Calculations on MgBeS₂ in Cm with DFT-r2SCAN yield a static εr of 7.3.
Calculations on orthorhombic molybdenum monoboride (T/K = 300) with DFT-r2SCAN yield a cutoff frequency for 50% of the phonon heat transport of 140 cm^-1 and a cutoff frequency for 90% of the phonon heat transport of 192 cm^-1.
Calculations on Zr₂Pd₂AlSb in I-42d with HSE06 + SOC yield an undoped conductivity σ along lattice vector a divided by scattering time τ at 600 K of 0.0070 ×10¹⁸ per Ω m s, an undoped conductivity σ along lattice vector a divided by scattering time τ at 900 K of 0.17 ×10¹⁸ per Ω m s, a ratio of c-axis electrical conductivity to relaxation time at 600 K without doping of 0.0051 ×10¹⁸ per Ω m s and a ratio of c-axis electrical conductivity to relaxation time at 900 K without doping of 0.13 ×10¹⁸ per Ω m s.
With HSE06 + SOC, we obtain for free carriers (electrons) in Mg₆GeO₈ in Fm-3m a maximum power factor divided by relaxation time at 300 K of 2.5 ×10¹⁰ W/(m K² s), a maximum power factor divided by relaxation time at 600 K of 7.0 ×10¹⁰ W/(m K² s) and a maximum power factor divided by relaxation time at 900 K of 13 ×10¹⁰ W/(m K² s).
Calculations on Na2Te2O7 in Imma with DFT-r2SCAN yield a √⟨u_a²⟩ of Na at 298 K of 0.117 Å, a root mean square displacement (RMSD) of Na along the crystallographic b axis at 298 K of 0.131 Å, an rms thermal displacement of Na atoms parallel to c at 298 K of 0.125 Å, a √⟨u_a²⟩ of Te at 298 K of 0.054 Å, a root mean square displacement (RMSD) of Te along the crystallographic b axis at 298 K of 0.055 Å and an rms thermal displacement of Te atoms parallel to c at 298 K of 0.058 Å.
With DFT-r2SCAN, we obtain for lanthanum tantalate in P2/c (remark: without LO-TO splitting) a highest optical phonon frequency at Γ of 793 cm^-1. In experiments on LaTaO4 (P21/c), the highest zone-centre phonon is 832 cm⁻¹ (polycrystal, 97.5% dense, infrared reflectivity fit).
Calculations on free carriers (electrons) in zincblende beryllium telluride with r²SCAN + SOC yield a thermoelectric power (TEP) at 300 K with doping of 1e+18 per cubic centimetre of -500 μV K⁻¹, a thermoelectric power (TEP) at 300 K with doping of 1e+19 per cubic centimetre of -304 μV K⁻¹, a thermoelectric power (TEP) at 300 K with doping of 1e+20 per cubic centimetre of -128 μV K⁻¹ and a thermoelectric power (TEP) at 300 K with doping of 1e+21 per cubic centimetre of -36 μV K⁻¹.
With r²SCAN+rVV10, we obtain for CsTmZnSe₃ in Cmcm a maximum phonon wavenumber of 249 cm^-1, a frequency of the uppermost LO branch as q → 0 of 249 cm^-1, a phonon band center of 122 cm^-1, a Debye temperature from the mean lattice vibrational frequency of 233 K, a largest gap in the vibrational density of states (VDOS) of 14 cm^-1 and a zero-point energy (ZPE) of 22.6 meV/atom.
Calculations on Mg14NiMnO16 in Pmmm with r²SCAN+U and HSE06 yield an ε∞ of 3.23, an ionic dielectric constant of 7.11, a refractive index of 1.80, a birefringence Δn of 0.037, a below-gap reflectance of 0.081 and an electronic polarisability of 30.6 Å³ per formula unit.
With r²SCAN + SOC, we obtain for free carriers (electrons) in Li₄(OH)₃Br in P2₁/m a thermoelectric power (TEP) at 600 K with doping of 1e+18 per cubic centimetre of -507 μV K⁻¹, a thermoelectric power (TEP) at 600 K with doping of 1e+19 per cubic centimetre of -311 μV K⁻¹ and a thermoelectric power (TEP) at 600 K with doping of 1e+20 per cubic centimetre of -134 μV K⁻¹.
Calculations on Nb₄SiTe₄ in Pbam with r²SCAN+rVV10 (remark: may be too low, without LO-TO splitting) yield a maximum phonon wavenumber of 530 cm^-1.
Calculations on valence-band holes in BaSrTiO₄ in I4mm with HSE06 + SOC yield a thermoelectric power (TEP) at 300 K with doping of 1e+18 per cubic centimetre of 706 μV K⁻¹, a thermoelectric power (TEP) at 300 K with doping of 1e+19 per cubic centimetre of 508 μV K⁻¹, a thermoelectric power (TEP) at 300 K with doping of 1e+20 per cubic centimetre of 315 μV K⁻¹ and a thermoelectric power (TEP) at 300 K with doping of 1e+21 per cubic centimetre of 145 μV K⁻¹.
Calculations on HfSnS₃ in Pnma (T/K = 600) with r²SCAN+rVV10 yield a cutoff frequency for 50% of the phonon heat transport of 37 cm^-1 and a cutoff frequency for 90% of the phonon heat transport of 111 cm^-1.
Calculations on PrBO3 in Pnma with DFT-r2SCAN (remark: without LO-TO splitting) yield a highest optical phonon frequency at Γ of 1393 cm^-1.
With r²SCAN + SOC, we obtain for electrons in MgCd2O3 in P-3m1 a thermoelectric power (TEP) at 600 K with doping of 1e+18 per cubic centimetre of -386 μV K⁻¹, a thermoelectric power (TEP) at 600 K with doping of 1e+19 per cubic centimetre of -197 μV K⁻¹ and a thermoelectric power (TEP) at 600 K with doping of 1e+20 per cubic centimetre of -63 μV K⁻¹.
Calculations on Sc₃ZnO in Pm-3m with DFT-r2SCAN yield a superconducting transition temperature for μ* = 0.10 of 0.00 K and a superconducting transition temperature for μ* = 0.16 of 0.00 K.